Calculated properties

A sheet of YBiO2I2 [P4mm] (3 layers) was studied in rVV10 (remark: doubtful), where its ionization potential equals 6.30 eV. Within r²SCAN, a Pt_Cu center (site 2 of 6) in Cu15In4 [No. 123] (Pt doping level: 3.33%) is found to have a density of states within about 0.4 eV of the Fermi energy of 0.308 states/eV per atom. Within HSE, a Ge_N center in Lu2C3N6 [No. 155] (1 out of 18) is found to have an a of 6.329 Å, a c-axis lattice parameter of 14.95 Å, a mean shortest interatomic distance from the doping site of 1.946 Å and a relative variation of the volume per atom of 1.289 %. Within r²SCAN+SOC, the (100) surface of La3AuAg3 [Imm2] (9.3 Å film) is found to have a density of states within about 0.2 eV of the Fermi energy of 0.781 states/eV per atom. a Sr3Al2SnGe(100) slab [No. 44] (10.8 Å thin film) was studied in v2-sregTM, where its density of states within about 0.2 eV of the Fermi energy equals 0.685 states/eV per atom. chalcopyrite ZnSnAs2 was studied in HSE, where its V/N equals 25.4 Å^3/atom. Experiment gives it a volume of 25.04 Å³/atom (diffraction). Within GGA-PBEsol, Hf8Zr2C7N [No. 9] (distant dopant pair) is found to have a density of states within about 0.4 eV of the Fermi energy of 0.298 states/eV per atom. a SrHN(110) slab [No. 107] (10.6 Å thin film) was studied in GGA-PBEsol (remark: doubtful: the cell isn't fully relaxed), where its conduction band minimum below the vacuum level equals 1.31 eV. Within HSE, B substituting for Zn in ilmenite-type ZnSiO3 [R-3] (1 in 8) is found to have a computed maximum bandgap in the neighbourhood of the Fermi energy of 5.306 eV and a computed energy gap between occupied and unoccupied states of 0.000 eV. a Zr2CrZn(110) slab [No. 123] (6.9 Å thin film) was studied in PBEsol+DMFT, where its computed VBM–CBM gap equals 0.00 eV. Within r²SCAN+rVV10, F substituting for O (next to 3 Ga and 1 Ni) in NiGa2O4 [Imma] (1 in 16) (remark: not the ground state) is found to have a substitution energy of 1.40 eV. Within MS0, a neutral B vacancy in CaB2SnO6 [R-3] (40-atom cell, from the pure elements) (remark: doubtful: it includes the strain energy of another functional's geometry) is found to have an E_f of 9.96 eV. Pt substituting for Ni (site 1 of 2) in SrNi4O8 [R-3m] (1 in 8) was studied in HLE16, where its cell spin magnetic moment equals 3.996 Bohr magnetons and its maximum local spin moment equals 1.518 Bohr magnetons. Within rVV10, a free-standing 2D crystal of Hf3TiTe8 [No. 166] (number of layers: 3) (remark: doubtful) is found to have a density of states within about 0.2 eV of the Fermi energy of 0.287 states/eV per atom. A free-standing 2D crystal of Hf3Se2 [No. 139] (1L nanosheet) was studied in MS0 (remark: doubtful: it includes the strain energy of another functional's geometry), where its formation energy equals -0.94 eV per atom. Within r²SCAN+rVV10, V substituting for Sb in famatinite Cu3SbS4 [I-42m] (1 in 4) (remark: doubtful: the average over energy may be far from the value at the Fermi level itself, and can even change the other way) is found to have a density of states within about 0.4 eV of the Fermi energy of 0.267 states/eV per atom. Within GGA-PBEsol, a film with its surfaces parallel to the (110) planes of CaYS2 (≈11-Å-thick layer, film plane {100} in the underlying cubic frame, outermost Ca exchanged for Sr) is found to have a mean distance to the closest neighbouring atom of 2.706 Å, a z_max − z_min of the atomic positions of 8.557 Å and a nearest-neighbour distance from a substitution site to the rest of the slab of 2.759 Å. Au2ZnAl2 [Pmmn] was studied in r²SCAN-L, where its density of states within about 0.2 eV of the Fermi energy equals 0.233 states/eV per atom. Within HSE12, a Pt2Cu(001) slab [No. 139] (16.7 Å thin film) is found to have a vacuum work function of 5.95 eV. Cu2GeTe3 [Cc] was studied in r²SCAN, where its density of states within about 0.4 eV of the Fermi energy equals 0.196 states/eV per atom. A Hf_Zr center in ZrAuIn [No. 186] (1 out of 12) was studied in HSE (remark: doubtful: it includes the strain energy of another functional's geometry), where its substitution energy equals 0.34 eV. A neutral V_Cl center in MgAgCl3 [No. 148] (periodic cell with 40 atoms) was studied in HSE (remark: doubtful), where its computed maximum bandgap in the neighbourhood of the Fermi energy equals 1.802 eV. Within PET-OMat-S (machine-learned potential), MgCd3Ir4Rh4Al4 [No. 215] is found to have a B_0 of 180 GPa. Within HSE, SrPd2P4 [No. 139] is found to have an elastic modulus C33 of 163.6 GPa, an elastic modulus C44 of 31.39 GPa, an isotropic Poisson ratio (VRH) of 0.318, a polycrystalline longitudinal elastic wave velocity v_l of 5.430 km/s, a speed of sound (shear waves, polycrystal) of 2.807 km/s and a θ_D from the mean sound velocity of 348.9 K. Within GGA-PBEsol, SnGe3 [No. 160] is found to have a computed VBM–CBM gap of 0.00 eV. Within HSE, the (10-11) surface of W7Co6 [R-3m] (4.1 Å film) is found to have a density of states within about 0.2 eV of the Fermi energy of 0.811 states/eV per atom. Within r²SCANh, Sc7NiCl12 [No. 148] is found to have a maximum local spin moment of 0.648 Bohr magnetons. Within HISS, Co2ZrSi2 [No. 139] is found to have a computed VBM–CBM gap of 0.00 eV. AlVO4 [C2/m] was studied in HSE, where its computed maximum bandgap in the neighbourhood of the Fermi energy equals 3.768 eV and its computed energy gap between occupied and unoccupied states equals 3.768 eV. a Rb2ZnGe(010) slab [No. 63] (19.6 Å thin film) was studied in vdW-DF2 (remark: doubtful: it includes the strain energy of another functional's geometry), where its E_surf equals 0.55 J/m2. Within r²SCAN+SOC, Pd5Cu4 [No. 139] is found to have a density of states within about 0.2 eV of the Fermi energy of 0.700 states/eV per atom. a LaNi2BiAs(100) slab [No. 129] (8.8 Å thin film) was studied in HSE (remark: doubtful: it includes the strain energy of another functional's geometry), where its E_surf equals 0.84 J/m2.